We ran PET-MAD-S 1.6 (machine-learned potential) on AuCu3-type YIn3 and found that its average volume per atom is 24.5 Å^3/atom. When it is measured, the volume is 24.33 Å³/atom (diffraction).

When the potassium phosphide K3P [Fm-3m, No. 225] is calculated with DFT-PBEsol, the average volume per atom is 30.2 Å^3/atom.

We ran DFT-PBEsol on zinc-blende GaP [F-43m] and found that its average volume per atom is 20.1 Å^3/atom. When GaP (F-43m) is measured, the volume is 20.24 Å³/atom (diffraction).

We ran DFT (LDA) on the cobalt zirconium silicide Co2ZrSi2 [I4/mmm, No. 139] and found that its average volume per atom is 12.9 Å^3/atom.

When zinc-blende ZnS [F-43m, No. 216] (uniaxially strained by +0.5% along [111]) is calculated with DFT-PBEsol, the average volume per atom is 19.3 Å^3/atom. In experiments on unstrained ZnS (F-43m), the volume is 19.09 Å³/atom (diffraction).

When D022 VAl3 [I4/mmm, No. 139] is calculated with DFT (LDA), the average volume per atom is 14.1 Å^3/atom.

When rock-salt YN is calculated with DFT-PBEsol, the average volume per atom is 14.3 Å^3/atom. As measured, YN (Fm-3m) has a volume of 14.50 Å³/atom (diffraction).

When wurtzite ZnO [P63mc] (+0.5% biaxial strain in the (0001) plane) is calculated with DFT-PBEsol, the average volume per atom is 11.8 Å^3/atom. Experiment gives unstrained ZnO (P63mc) a volume of 11.80 Å³/atom (diffraction).

We ran DFT-PBEsol on Nb2GaC MAX phase [P63/mmc] and found that its average volume per atom is 14.2 Å^3/atom.

When B1 SrSe is calculated with DFT-r2SCAN, the average volume per atom is 31.0 Å^3/atom. Experiment gives it a volume of 30.23 Å³/atom (diffraction).

When the potassium zinc arsenide K4ZnAs2 [R-3m, No. 166] (at p = 0.5 GPa) is calculated with DFT-PBEsol, the average volume per atom is 34.3 Å^3/atom. In the lab, K4ZnAs2 (R-3m) at ambient pressure shows a volume of 36.67 Å³/atom (293 K, diffraction).

When the lithium indium germanide LiIn2Ge [Fm-3m, No. 225] is calculated with DFT-PBEsol, the average volume per atom is 21.4 Å^3/atom.